Calculated properties

Calculations on Nb3Hg [Pm-3n] with r2SCAN yield an atomic volume of 18 Å³ per atom.
With HSE06, we obtain for rhombohedral Na2Nb2TeS3 [#160] a calculated direct gap E_g^dir of 0.90 eV.
Calculations on mixed-valence perovskite CsAuI3 with r2SCAN+rVV10 yield an electron effective mass for density of states calculations of 1.30 m₀, a minimum directional electron effective mass of 0.13 m₀, a splitting between the lowest and next conduction bands at the conduction band minimum of 2.20 eV, a hole density-of-states effective mass of 0.92 m₀, a lowest hole effective mass in any crystal direction of 0.13 m₀ and a maximum eigenvalue of the hole effective-mass tensor of 2.27 m₀.
With r2SCAN, we obtain for Ta2NbAlB8 [P6/mmm] a magnetization M of 0.0 μ_B/atom.
With r2SCAN, we obtain for monoclinic sodium hexafluorohafnate (Na2HfF6) [#14] an enthalpy of formation of -3.7 eV per atom.
Calculations on monoclinic Sr2(CO3)(SeO3) [#6] with r2SCAN yield a calculated band gap of 4.8 eV.
With PET-OMAD, quasi-harmonic to first order (on a structure that the potential relaxed and DFT didn't), we obtain for LiCaPt [P-62m] an average linear thermal expansion coefficient at 300 K (machine-learning potential) of 14.8 ppm/°C, a Grüneisen γ (300 K, ML potential) of 1.25, an axial thermal expansivity along a at T = 300 K using a machine-learned force field of 27.6 ppm/°C, a linear thermal expansion coefficient along the b axis at 300 K from a machine-learned potential of 27.6 ppm/°C and a linear thermal expansion coefficient α_c at 300 K calculated with a machine learning interatomic potential of -10.9 ppm/°C.
With r2SCAN+rVV10, we obtain for orthorhombic Rb2GeBr2Cl2 [#42] a theoretical density of 3.40 g/cm^3, a decomposition energy ΔE_d (compound minus competing phases) of 10 meV/atom and an E_coh per atom of 3.20 eV per atom.
With r2SCAN with independent particles and r2SCAN's gap, where absorption reaches 1 per μm, we obtain for tetragonal Li2Cd3SiAs4 [#121] a threshold energy hν for an absorption coefficient of 1 per micron of 0.61 eV.
With r2SCAN, we obtain for tetragonal sodium bismuth fluoride (NaBiF4) [#123] a theoretical density of 6.01 g/cm^3 and an E_coh per atom of 3.89 eV per atom.
Calculations on Na2BaUOS4 [Pm] with r2SCAN yield an atomic volume of 23 Å³ per atom.
With PBEsol, for the best-conducting or the mean polarisation, we obtain for tetragonal CaCuSb2 [#129] (wavelength: 633, thickness: 10) a lowest plasmon energy for the most conductive or the average polarisation of 2.32 eV.
With HSE06, we obtain for demicheleite-(I) (BiSI) [Pnma] a calculated direct gap E_g^dir of 2.45 eV. In experiments on BiSI (Pnma), the smallest direct gap is 1.63 eV (room-temperature photoluminescence peak).
With PBEsol, we obtain for orthorhombic K2PdAs [#63] an enthalpy of formation of -0.4 eV per atom.
Calculations on hexagonal HfBeSi [#194] with r2SCAN yield a minimum over directions of the r2SCAN phonon-limited resistivity ρ at 300 K of 12.52 uOhm cm, a resistivity anisotropy ρ_max/ρ_min (r2SCAN) of 1.07, a r2SCAN electron-phonon resistivity at 77 K in the Ziman approximation of 1.48 uOhm cm, a r2SCAN phonon-limited TCR at 300 K of 0.42 % per K, a Drude momentum relaxation time at T = 300 K calculated with r²SCAN of 47.4 fs and a ħω_p (r²SCAN) of 2.81 eV.
Calculations on SrGaSi [P-6m2] with r2SCAN yield a magnetization M of 0.0 μ_B/atom.
Calculations on tetragonal SrAcAlO4 [#107] with r2SCAN, for one domain at 0 K yield a magnitude of the longitudinal piezoelectric coefficient d_33 along c of 24.7 pC/N.
Calculations on orthorhombic BiAlO3 [#38] with r2SCAN yield a theoretical density of 8.44 g/cm^3 and an E_coh per atom of 5.12 eV per atom. In experiments on BiAlO3 (perovskite, R3c), the density is 8.201 g/cm³ (from unit-cell volume).
Calculations on tetragonal NaMnZnGe2 [#129] with r2SCAN yield a r.m.s. velocity on the Fermi surface of 6.80 10⁵ m/s.
Calculations on monoclinic B4P4N4Se3 [#12] with r2SCAN with independent particles and HSE06's gap, where absorption reaches 1 per μm (remark: by direct transitions alone, 0.28 eV above the indirect gap) yield a threshold energy hν for an absorption coefficient of 1 per micron of 3.07 eV.
With r2SCAN, we obtain for Tl2TeCl6 [Fm-3m] a theoretical density of 4.76 g/cm^3, a decomposition energy ΔE_d (compound minus competing phases) of -42 meV/atom and an E_coh per atom of 2.55 eV per atom.
Calculations on hexagonal ScCrB4 [#191] with r2SCAN yield an enthalpy of formation of -0.6 eV per atom.
Calculations on trigonal CdSb4Se7 [#164] with r2SCAN+D4 yield a magnetization M of 0.0 μ_B/atom.
With r2SCAN+rVV10, we obtain for vacancy-ordered double perovskite rubidium hexabromoplatinate a CBM effective mass of 0.49 m₀.